## In3O12Sc3W (space group R3)
GW (G0W0 from r2SCAN) results
calculated band gap: 4.72 eV

## α-CF4 (space group C2/c), (001) in-plane biaxial strain of +0.5%
HSE06+D3 results
calculated band gap: 11.79 eV

## Co4Cu3Fe (space group Pmmm)
PBEsol+DMFT results
calculated band gap: 0.00 eV

## As3Be4Rb (space group P4/mmm), at the lattice parameters of CsBe4As3
PBE0-1/3 results
calculated band gap: 2.15 eV

## CdGe2O5 (space group P-1)
DFT (r2SCAN) results
calculated band gap: 2.34 eV

## Sr2RuS4 (space group I4/mmm), at 2 GPa
hybrid DFT (HSE06) results
calculated band gap: 0.00 eV

## HKS (space group Pmc2_1)
hybrid DFT (HSE06) results
calculated band gap: 4.14 eV

## RuGaH6 (space group R-3)
hybrid DFT (HSE06) results
remark: doubtful: it relaxed to a cell whose proportions differ from the given one's by over 8%
calculated band gap: 0.96 eV

## Hg2MgTe3 (space group P-3m1)
DFT (PBEsol) results
calculated band gap: 0.00 eV

## V3S3Se2Te (space group P3m1)
r2SCAN+D3(BJ) results
calculated band gap: 0.00 eV

## HNaSe (space group P2_1/m), [001]–[010] shear strain: +1.5%
DFT (r2SCAN) results
calculated band gap: 3.19 eV

## Br8C10 (space group P2_1/c)
HSE06+D3(BJ) results
calculated band gap: 2.75 eV

## ordered Sn2Ge0.5Si0.5C (space group Pm)
DFT (LDA) results
calculated band gap: 0.00 eV

## ordered La3MnIn0.5Ga0.5S7 (space group P3), in the ferromagnetic phase
hybrid DFT (HSE06) results
calculated band gap: 2.80 eV

## Co10FeNi (space group Pmm2)
DFT (PBEsol) results
calculated band gap: 0.00 eV

## Fe3Au5 (space group P2/m), on the lattice of Fe3Ir5
hybrid DFT (HSE06) results
calculated band gap: 0.00 eV

## MgPbS2 (space group Pmc21), on the lattice of MgHgS2
DFT (PBEsol) results
calculated band gap: 0.61 eV

## SrAg2Al2 (space group P4/nmm)
HSEsol results
calculated band gap: 0.00 eV

## Al6As2NP3 (space group Pm)
hybrid DFT (HSE06) results
calculated band gap: 0.79 eV

## Ca6I6O2S (space group P-31m)
HSE06+D3(BJ) results
calculated band gap: 3.04 eV

## C4H8N10O8 (space group P-1), P = 3 GPa
r2SCAN+D4 results
calculated band gap: 2.75 eV

## BaPdS2 (space group Cmcm), (001) in-plane biaxial strain of -2%
hybrid DFT (HSE06) results
calculated band gap: 1.68 eV

## Sc2Te3 (space group Fddd), P = 2 GPa
hybrid DFT (HSE06) results
calculated band gap: 0.44 eV

## InSe (space group P6_3mc)
DFT (LDA) results
calculated band gap: 0.24 eV
expt.: InSe (phase not stated): band gap 1.27 eV (single crystal, n-type, long-wavelength photoresponse cut-off, photocurrent spectrum cut-off)

## Co3Cu2Nb4Ni3 (space group Pm), (001) in-plane biaxial strain of +0.8%
hybrid DFT (HSE06) results
calculated band gap: 0.00 eV

## Se (space group Cmme), at 6 GPa
r2SCAN+rVV10 results
calculated band gap: 0.00 eV
expt.: Se (hexagonal tellurium structure) at ambient pressure: band gap 1.8 eV (298 K)

## C18H8N4O2 (space group C2/m), P = 1.5 GPa
HSE06+D3 results
calculated band gap: 2.72 eV

## cubic Hf3N4 (space group I-43d), (110) in-plane biaxial strain of -1.5%
QSGW results
calculated band gap: 1.99 eV
expt.: unstrained Hf3N4 (I-43d): band gap 1.8 eV (at an unstated temperature, by x-ray absorption and emission)

## Ir6MoNb (space group P-6m2), under uniaxial strain of +2.4% in the [1-100] direction
DFT (PBEsol) results
calculated band gap: 0.00 eV

## Nb2Sn3Pb (space group Fdd2)
hybrid DFT (HSE06) results
calculated band gap: 0.00 eV

## C3H6N8 (space group P-1), P = 1 GPa
rVV10 results
calculated band gap: 3.78 eV

## Ba6Pd5O15 (space group R32)
optB86b-vdW+U results
remark: doubtful: a missing or small moment may come from starting with too little spin, or none
calculated band gap: 0.00 eV